Computed values

Within DFT-HSE06, Au4V2O7 (#164) is found to have a calculated VBM–CBM gap of 0.0 eV. Within GLLB-SC, wurtzite AlN (P63mc) (at 10 GPa) is found to have a calculated VBM–CBM gap of 6.9 eV. Experiment gives AlN (wurtzite, P63mc) at ambient pressure a band gap of 6.0 eV (300 K). Within DFT-PBE, Al2PAs (Pmn21) is found to have a calculated VBM–CBM gap of 1.5 eV. Within DFT-PBE, an ultrathin sheet of W2MoS6 (+2.4% in-plane uniaxial strain perpendicular to the shortest lattice vector, other dimensions fixed) is found to have a calculated VBM–CBM gap of 1.4 eV. ilmenite-type MgGeO3 (R-3) (at 2.5 GPa) was studied in DFT (LDA), where its calculated VBM–CBM gap equals 4.3 eV. In experiments on MgGeO3 (Pbca) at ambient pressure, the optical gap is 5.68 eV (polycrystal, 295 K, diffuse reflectance). Within HSE06@PBE, ordered In0.25Ga0.25Al0.5P (#6) (Pm chemical order, 46% hetero-pairs) is found to have a calculated VBM–CBM gap of 2.2 eV. ordered Mo0.75W0.25S2 (#187) was studied in GFN1-xTB (tight binding) (remark: doubtful: it relaxed to a cell whose proportions differ from the given one's by over 8%), where its calculated VBM–CBM gap equals 0.7 eV. Within r2SCAN+rVV10, RuSe2 (P-3m1) is found to have a calculated VBM–CBM gap of 0.0 eV. Experimentally, RuSe2 (Pa-3) has an optical gap of 1.0 eV (298 K). Ca2PbSnF8 (#99) was studied in HSE06@PBE, where its calculated VBM–CBM gap equals 4.2 eV. Within PBE0@PBE, ordered Cd0.5Zn0.5Te (#25) ((001) in-plane biaxial strain of +1.5%) is found to have a calculated VBM–CBM gap of 2.1 eV. Within HSE06@PBE, ordered Cd0.8Zn0.2Te (#44) ((001) in-plane biaxial strain of -3%) is found to have a calculated VBM–CBM gap of 1.4 eV. Experimentally, unstrained Cd0.8Zn0.2Te (alloy, F-43m) has a band gap of 1.57 eV (300 K, optical transmission cut-on). ordered Ga0.2Al0.8P (#44) (uniaxial strain ∥ [010]: +1%) was studied in PBE0@PBE, where its calculated VBM–CBM gap equals 2.8 eV. B20 RuGe was studied in DFT-PBEsol (remark: doubtful: the gap is so narrow that the bands may be crossed or inverted), where its calculated VBM–CBM gap equals 0.1 eV. Measurements on RuGe (P213) find a band gap of 0.15 eV (B20 cubic, ceramic, electrical resistivity). Within DFT-PBEsol, titanium dioxide (#29) (at the lattice parameters of HfO2) is found to have a calculated VBM–CBM gap of 1.9 eV. When unstrained TiO2 (phase not stated) is measured, the band gap is 3.2 eV (bulk). InGa5As6 (#156) was studied in SCAN, where its calculated VBM–CBM gap equals 0.2 eV. ordered Hf0.75Zr0.25Se2 (#38) ((001) in-plane biaxial strain of -1%) was studied in DFT-PBE (remark: doubtful: so small a gap may close between the k-points), where its calculated VBM–CBM gap equals 0.1 eV. rock-salt SnP (Fm-3m) (+4.5% uniaxial strain along [001]) was studied in PBE+D3(BJ), where its calculated VBM–CBM gap equals 0.0 eV. Within PW91, Mg2Zn2S3Se (P3m1) is found to have a calculated VBM–CBM gap of 1.9 eV. Within DFT-PBE, ScAuGe (#186) is found to have a calculated VBM–CBM gap of 0.0 eV. ordered Ba0.5Sr0.5ZrO3 (#38) (uniaxial strain ∥ [001]: +1%) was studied in HSE06@PBE, where its calculated VBM–CBM gap equals 5.1 eV. Within LDA (VWN), RhPt2Ni (P3m1) is found to have a calculated VBM–CBM gap of 0.0 eV. Within RPBE, BTaC2 (#186) is found to have a calculated VBM–CBM gap of 0.3 eV. Ti2MoN3 (#71) (at a pressure of 4 GPa) was studied in DFT-PBE, where its calculated VBM–CBM gap equals 0.0 eV. GeSi2O6 (C2) was studied in HSE03, where its calculated VBM–CBM gap equals 6.2 eV.